## W4Mo (space group C2/m, monoclinic)
MACE-MPA-0 (machine-learned potential) results
V/N: 16.0 A^3/atom

## Fe3Ni (space group Fm-3m)
PBEsol results
V/N: 11.1 A^3/atom

## AlIn3Sb4 (space group P-43m, cubic)
MS2 results
V/N: 33.2 A^3/atom

## MgZnO2 (space group P3m1, trigonal)
rigid-ion Morse (force field) results
V/N: 11.8 A^3/atom

## In2PSb (space group R3m, rhombohedral)
PBEsol results
V/N: 29.7 A^3/atom

## AgCl (space group F-43m, cubic)
PBEsol results
V/N: 25.5 A^3/atom
observed: AgCl (Fm-3m): volume = 21.33 Å³/atom (diffraction)

## Si4Ge3C (space group P-43m)
PET-OMAD-S (machine-learned potential) results
V/N: 17.9 A^3/atom

## MnRh (space group Pm-3m, cubic)
SevenNet-0 (machine-learned potential) results
V/N: 14.1 A^3/atom
observed: volume = 14.10 Å³/atom (diffraction)

## PtNiGe2 (space group Pmn2_1, orthorhombic)
PBE results
V/N: 15.6 A^3/atom

## Hf3ZrS8 (space group P2/m, monoclinic)
PET-MAD-S 1.6+D3(BJ) (machine-learned potential) results
V/N: 22.4 A^3/atom

## BiSbTe3 (space group R3m)
SevenNet-0+D3(BJ) (machine-learned potential) results
V/N: 32.4 A^3/atom

## In4TeS3 (space group Pm, monoclinic)
PBE results
V/N: 28.7 A^3/atom

## Ca2NCl (space group R-3m, rhombohedral)
PET-MAD-S 1.6 (machine-learned potential) results
V/N: 19.0 A^3/atom

## GaAlAs2 (space group Pmn2_1, orthorhombic)
PBEsol+D3(BJ) results
V/N: 22.2 A^3/atom

## W3Ag (space group Pm-3m)
EAM (force field) results
V/N: 17.6 A^3/atom

## Sr2AgO4 (space group I4/mmm, tetragonal)
MACE-MPA-0 (machine-learned potential) results
V/N: 15.1 A^3/atom